CdZnSSe [R3m], aluminum incorporated on the zinc sublattice (Al<sub>Zn</sub>), 1 in every 7 substituted | PBE+D3(BJ) | computed largest spacing between adjacent energy levels near the Fermi level 0.544 eV | computed highest occupied to lowest unoccupied eigenvalue gap 0.000 eV; vs expt.: Cd0.5Zn0.5S0.5Se0.5 (wurtzite, P63mc): band gap 2.45 eV (film, 300 K, optical transmission)
Ge<sub>3</sub>SiO<sub>8</sub> [C2/m], neutral hydrogen interstitial (H<sub>i</sub>), 36-atom host supercell | PBE | computed largest spacing between adjacent energy levels near the Fermi level 2.393 eV | computed highest occupied to lowest unoccupied eigenvalue gap 0.000 eV
magnesium metavanadate [C2/m], neutral vacant oxygen site (Va<sub>O</sub>) (3-fold site), 27-atom host supercell | PBEsol | computed largest spacing between adjacent energy levels near the Fermi level 2.167 eV | computed highest occupied to lowest unoccupied eigenvalue gap 0.059 eV
lanthanum aluminium oxide [Imma], neutral vacant oxygen site (Va<sub>O</sub>) (site 2 of 2), 40-atom host supercell | PBEsol | computed largest spacing between adjacent energy levels near the Fermi level 2.209 eV | computed highest occupied to lowest unoccupied eigenvalue gap 1.437 eV; vs expt.: undoped LaAlO3 (amorphous): band gap 5.6 eV
Al<sub>2</sub>AsSb [R3m], neutral antimony on the aluminum site (Sb<sub>Al</sub>) (next to 3 As and 1 Sb), 28-atom host supercell | HSE06@PBE | computed largest spacing between adjacent energy levels near the Fermi level 1.011 eV | computed highest occupied to lowest unoccupied eigenvalue gap 1.011 eV
icosahedral boron arsenide (B<sub>6</sub>As) | HSE06@PBE | computed largest spacing between adjacent energy levels near the Fermi level 3.407 eV | computed highest occupied to lowest unoccupied eigenvalue gap 3.407 eV; vs expt.: band gap 3.47 eV (0 K, photoluminescence at 8-294 K)
tin(II) oxide, nanosheet | HSE06 | computed largest spacing between adjacent energy levels near the Fermi level 3.927 eV | computed highest occupied to lowest unoccupied eigenvalue gap 3.927 eV
Mo2SSeTe2 [P3m1] | HSE06@PBE | computed largest spacing between adjacent energy levels near the Fermi level 0.940 eV | computed highest occupied to lowest unoccupied eigenvalue gap 0.940 eV
InAl<sub>3</sub>O<sub>6</sub> [R3], neutral vacant oxygen site (Va<sub>O</sub>) (3-fold site), 40-atom host supercell | HSE06@PBE | computed largest spacing between adjacent energy levels near the Fermi level 2.812 eV | computed highest occupied to lowest unoccupied eigenvalue gap 2.812 eV
NiO2, sheet, under -1.5% of biaxial strain in its plane | HSE06 | computed largest spacing between adjacent energy levels near the Fermi level 3.231 eV | computed highest occupied to lowest unoccupied eigenvalue gap 3.231 eV
MgZnO<sub>2</sub> [Cm] | PBEsol | computed largest spacing between adjacent energy levels near the Fermi level 1.808 eV | computed highest occupied to lowest unoccupied eigenvalue gap 1.808 eV; vs expt.: Mg0.5Zn0.5O (alloy): band gap 4.5 eV (film)
Bi<sub>2</sub>FeAlO<sub>6</sub> [R3] | revTPSS | computed largest spacing between adjacent energy levels near the Fermi level 1.212 eV | computed highest occupied to lowest unoccupied eigenvalue gap 1.212 eV